Calculated properties

Task: estimate the LAK result for wurtzite ZnSe (space group P63mc).
Answer: mean atomic volume 23.8 Å³/atom
Experimentally, it has a volume of 22.39 Å³/atom (diffraction).

Q: What does PBE give for LaNi2P2 (space group I4/mmm, tetragonal)?
A: The mean atomic volume is 15.6 Å³/atom.
Measurements on it find a volume of 15.47 Å³/atom (diffraction).

Task: estimate the PBE result for cubic GaAs (uniaxial strain ∥ [001]: -1.5%).
Answer: mean atomic volume 23.6 Å³/atom
In experiments on unstrained GaAs (F-43m), the volume is 22.59 Å³/atom (diffraction).

Q: What does SevenNet-0 (machine-learned potential) give for HfZrCAs (space group P4/mmm)?
A: The mean atomic volume is 16.4 Å³/atom.

Q: What does MEAM (force field) give for hcp Y (at p = 2 GPa)?
A: The mean atomic volume is 31.8 Å³/atom.
As measured, Y (P63/mmc) at ambient pressure has a volume of 33.79 Å³/atom (diffraction).

Task: estimate the PBE result for L12 ZrAl3 (space group Pm-3m, cubic).
Answer: mean atomic volume 17.3 Å³/atom
In experiments on ZrAl3 (I4/mmm), the volume is 17.34 Å³/atom (diffraction).

Q: What does PBE give for Ti2Cd (space group I4/mmm)?
A: The mean atomic volume is 18.5 Å³/atom.
Experiment gives Ti2Cd (I4/mmm) a volume of 18.36 Å³/atom (diffraction).

Q: What does PBEsol give for rock-salt PbSe (space group Fm-3m) (+3% uniaxial strain along [001])?
A: The mean atomic volume is 29.0 Å³/atom.
Experiment gives unstrained PbSe (Fm-3m) a volume of 28.67 Å³/atom (298 K, diffraction).

Q: What does PBE give for rock-salt NaI?
A: The mean atomic volume is 34.9 Å³/atom.
Measurements on it find a volume of 33.90 Å³/atom (diffraction).

Task: estimate the PBEsol result for ordered Ga0.5Al0.5P (space group P3m1, trigonal) (uniaxial strain ∥ [0001]: -2%).
Answer: mean atomic volume 20.0 Å³/atom

Q: What does bond-order (force field) give for CdTe (space group Cmc2_1, orthorhombic)?
A: The mean atomic volume is 34.1 Å³/atom.
In the lab, CdTe (F-43m) shows a volume of 34.01 Å³/atom (diffraction).

Task: estimate the LDA result for BN (space group P-6m2).
Answer: mean atomic volume 8.4 Å³/atom
When BN (F-43m) is measured, the volume is 5.91 Å³/atom (diffraction).